Computed values

Formula, Space group, Case, observed, Method, Remark, Computed minimum direct band gap [eV]
HfPtS4, "C2/m, no. 12", -, -, HSE06@PBE, -, 1.682
GaBAs2, "P-4m2, no. 115", -, -, DFT-PBEsol, -, 0.588
Li2TiMoO6, "R3, no. 146", -, -, DFT-PBEsol, -, 2.544
ordered Zn2Sn0.5Si0.5O4, "I-4, no. 82", -, -, HSE06@PBE, -, 3.637
BaSrHfPbO6, "F-43m, no. 216", -, -, LAK, -, 2.757
InTe, P63/mmc, -, "InTe (P63/mmc): band gap = 1.8 eV (film, 2 layers, scanning tunnelling spectroscopy)", DFT-HSE06, -, 0.904
ZrSi2O6, "C222, no. 21", -4.5% biaxial strain in the (100) plane, -, HSE06@PBE, -, 6.912
Ag2ZnC4N4S4, "C2/c, no. 15", +1.5% uniaxial strain along [100], -, HSE06@PBE, -, 4.360
ordered Ba0.5Sr0.5Zr0.5Ti0.5O3, "F-43m, no. 216", +1% biaxial strain in the (001) plane, -, B3LYP, -, 4.150
HfSi7C8, "Pm, no. 6", -, -, HSE06@PBE, -, 2.850
In4GaAl2P7, "R3m, no. 160", "+3% uniaxial strain along [11-20], other dimensions held", -, DFT-PBE, -, 0.542
CaMg2Sb2, "P-3m1, no. 164", on the lattice of CaMg2Bi2, -, DFT (LDA), -, 1.168
ordered Na0.5Li0.5TaSe3, "R3, no. 146", -, -, DFT-PBE, -, 0.723
ordered Cd0.25Hg0.25Zn0.5S, "P3m1, no. 156", +1% biaxial strain in the (0001) plane, -, HSE06@PBE, -, 1.670
CuAgBrI, "R3m, no. 160", on the lattice of NaAgBrI, -, PBE+D3(BJ), -, 0.925
BeCd2HgTe4, "Pm, no. 6", -0.75% biaxial strain in the (010) plane, -, PBE0@PBE, -, 2.027
10H-ZnS, -, +1.6% biaxial strain in the (10-10) plane, "unstrained ZnS (sphalerite, F-43m): band gap = 3.6 eV (at Γ)", DFT-PBEsol, -, 1.920
GeSi2O6, "C222, no. 21", -, -, HSEsol, -, 6.182
B2NP, "R3m, no. 160", -, -, rSCAN, -, 1.625
Ruddlesden-Popper Ba2PbO4, I4/mmm, -, -, HSE06@PBE, -, 2.778
ordered Ga0.5Al0.5N, "P3m1, no. 156", -1.5% biaxial strain in the (0001) plane, -, GW (G0W0 from PBEsol), -, 3.787
GeBi4Te7, "P-3m1, no. 164", at 3 GPa, GeBi4Te7 (P-3m1) at ambient pressure: band gap = 0.21 eV (electrical resistivity), HSE06@PBE, "doubtful: the step to a band edge, which was taken from another method's bands, may not hold here", 0.479
ordered Sr0.5Ca0.5Mo0.5W0.5O4, "I-4, no. 82", +1% biaxial strain in the (001) plane, -, DFT-PBE, -, 3.720
příbramite (CuSbSe2), Pnma, -2.4% biaxial strain in the (010) plane, -, DFT-PBE, -, 0.520